Computed values

Compound & Symmetry & System & experiment & Theory & Remark & Result \\
\hline
tetragonal Pd$_{2}$PtSc & P4/mmm, No. 123 & under 10 GPa pressure & - & PBEsol & - & atomic volume 14.6 Å³ per atom \\
monoclinic Se$_{2}$SnTe$_{2}$Ti & P2/m, No. 10 & - & - & rVV10+SOC & - & theoretical energy gap 0.00 eV \\
wurtzite gallium phosphide & P6$_{3}$mc, No. 186 & +1% isotropic strain within the (11$\bar{2}$0) plane & - & PET-OMAD-S (machine-learned potential) & - & energy relative to the unstrained structure 2.094 meV per atom; mean biaxial stress (tension positive) 1.626 GPa \\
Nb3W2 & I4/mmm & - & - & r2SCAN & - & atomic volume 17.0 Å³ per atom \\
orthorhombic InTaO$_{4}$ (indium tantalate) & Cmmm, No. 65 & - & InTaO4 (P2/c): volume = 11.98 Å³/atom (diffraction) & PBEsol & - & atomic volume 12.3 Å³ per atom \\
orthorhombic SnS$_{2}$ (tin disulfide) & Pnnm, No. 58 & in the PbS$_{2}$ lattice & unstrained SnS2 (CdI2 type, berndtite, P-3m1): band gap = 2.2 eV & LDA & doubtful: the gap is so narrow that the bands may be crossed or inverted & theoretical energy gap 0.10 eV \\
tetragonal As$_{4}$Cd$_{2}$GeSi & I$\bar{4}$, No. 82 & - & - & SOGGA & doubtful: the gap is so narrow that the bands may be inverted & m$_{e}$* 0.03 m_e \\
BiSbS2Br2 & P-1 & - & - & LDA & - & B$_{0}$ 32 GPa \\
cubic Ni$_{2}$Ti & Fd$\bar{3}$m, No. 227 & - & - & OFR2 & - & atomic volume 12.1 Å³ per atom \\
rhombohedral Ge$_{5}$S$_{2}$Se$_{2}$Te & R3m, No. 160 & - & - & HSE06 & - & theoretical energy gap 0.51 eV \\
tetragonal GeSi$_{3}$Sn$_{2}$ & I$\bar{4}$m2, No. 119 & +3% isotropic strain within the (001) plane & - & r²SCANh & - & theoretical energy gap 0.43 eV \\
trigonal CdSe (cadmium selenide) & P3$_{1}$21, No. 152 & - & CdSe (P63mc): band gap = 1.7 eV (300 K) & HSE06 & doubtful: the cell's symmetry or starting geometry may have kept it from a lower structure & theoretical smallest valence-to-conduction band gap at the same k-point 1.211 eV \\
orthorhombic BCuHg$_{2}$S$_{2}$Se$_{2}$ & Pmn2$_{1}$, No. 31 & - & - & r2SCAN & - & m$_{e}$* 0.08 m_e \\
Sc2IrNi & Cmmm & - & - & PET-OMat-S (machine-learned potential) & - & maximum phonon frequency at Γ (simulation cell) 316.7 cm^-1 \\
Ge3S4Te2 & P-3m1 & on the lattice of Hf3S4Te2 & - & rVV10 & - & mean density of states in a window of roughly ±0.2 eV centred on E$_{F}$ 0.672 states/eV per atom \\
rhombohedral Cd$_{4}$S$_{5}$Te$_{2}$Zn$_{3}$ & R3m, No. 160 & under 3 GPa pressure & - & HSE06 & - & theoretical smallest valence-to-conduction band gap at the same k-point 0.455 eV \\
orthorhombic HgSe (mercury selenide) & Pnma, No. 62 & -0.75% isotropic strain within the (100) plane & unstrained HgSe (F-43m): highest zone-centre phonon = 132 cm⁻¹ (far-infrared reflectivity) & rVV10 & without LO-TO splitting & highest-frequency Γ mode without LO–TO splitting 182 cm^-1 \\
rhombohedral Ga$_{3}$InP$_{4}$ & R3m, No. 160 & - & - & GFN1-xTB (tight binding) & - & atomic volume 23.2 Å³ per atom \\
Cs2OsZnC6N6 & Fm-3m & - & - & MACE-MPA-0 (machine-learned potential) & - & Voigt–Reuss–Hill shear modulus 8.60 GPa; modulus of elasticity (Hill average) 24.64 GPa; elastic stiffness coefficient c$_{11}$ 74.81 GPa; elastic stiffness coefficient c$_{12}$ 52.74 GPa; elastic stiffness coefficient c$_{44}$ 7.28 GPa; Hill-averaged Poisson ratio 0.432 \\
monoclinic Ba$_{4}$CuO$_{6}$Zn & C2/m, No. 12 & - & - & PBEsol & - & largest on-site spin moment 0.490 μ_B \\
orthorhombic Al$_{2}$NiTi & Cmcm, No. 63 & - & - & r2SCAN & - & calculated density 4.659 g/cc; mean distance to the closest neighbouring atom 2.384 angstrom; cell parameter a 3.961 angstrom; b lattice parameter 9.239 angstrom; length of lattice vector c 6.254 angstrom; average distance from the Ti site to its 13 nearest neighbors 2.894 angstrom \\
Sn2TiTe6 & C2/m & - & - & rVV10 & - & mean density of states in a window of roughly ±0.2 eV centred on E$_{F}$ 0.688 states/eV per atom; Voigt–Reuss–Hill shear modulus 8.94 GPa; modulus of elasticity (Hill average) 24.71 GPa; Hill-averaged Poisson ratio 0.383 \\
orthorhombic AlCuHf & Immm, No. 71 & - & - & PBEsol & - & lowest optical-branch frequency at the BZ center (negative for an imaginary mode) -58.23 cm^-1 \\
cubic BeO$_{2}$ (beryllium peroxide) & Pa$\bar{3}$, No. 205 & +1% isotropic strain within the (001) plane & - & PBEsol & - & lowest optical-branch frequency at the BZ center (negative for an imaginary mode) 324.4 cm^-1; ε$_{∞}$ (isotropic average) 3.805; directionally averaged long-wavelength refractive index 1.951 \\
Mg3Te2S & Cc & +0.75% biaxial strain in the (001) plane & - & r2SCAN & - & energy relative to the unstrained structure 0.839 meV per atom; mean biaxial stress (tension positive) 0.601 GPa \\
Cr3Co4Zn & R-3m & - & - & r2SCAN & - & cell parameter a 3.987 angstrom; length of lattice vector c 19.65 angstrom; calculated density 8.414 g/cc; mean distance to the closest neighbouring atom 2.416 angstrom \\
hexagonal Cu$_{2}$Sc$_{3}$Zn$_{3}$ & P$\bar{6}$2m, No. 189 & in the Sc$_{3}$Pd$_{2}$Zn$_{3}$ lattice & - & TM & - & mean density of states in a window of roughly ±0.2 eV centred on E$_{F}$ 0.882 states/eV per atom \\
tetragonal AgCoMg$_{2}$ & P4/mmm, No. 123 & - & - & LAK & - & atomic volume 16.3 Å³ per atom \\
trigonal Br$_{6}$Li$_{2}$Th & P$\bar{3}$1m, No. 162 & - & - & BEEF-vdW & - & heat of formation -1.87 eV/atom \\
trigonal STeZn$_{2}$ & P3m1, No. 156 & (11$\bar{2}$0) plane strained biaxially by +2.4%, remaining dimensions unchanged & unstrained ZnS0.5Te0.5 (alloy): band gap = 2.36 eV & BEEF-vdW & doubtful: the gap is so narrow that the bands may be crossed or inverted & theoretical energy gap 0.08 eV \\
monoclinic B$_{2}$BaMgO$_{5}$ & C2, No. 5 & +0.5% isotropic strain within the (100) plane & - & HSE12s & without LO-TO splitting & highest-frequency Γ mode without LO–TO splitting 1424 cm^-1 \\
KIrSe2 & R3m & - & - & PBEsol & - & direction-averaged hole mass m$_{h}$ (harmonic mean) 0.921 m_e; Voigt–Reuss–Hill shear modulus 32.13 GPa; modulus of elasticity (Hill average) 82.21 GPa; elastic stiffness coefficient c$_{11}$ 136.1 GPa; elastic stiffness coefficient c$_{12}$ 49.85 GPa \\